crystal	space group	method	volume [Å³ per atom]	experiment
sodium ferrite (NaFeO2)	C2/m, No. 12	MACE-MPA-0 (machine-learned potential)	11.3	NaFeO2 (Pna21): volume = 13.60 Å³/atom (diffraction)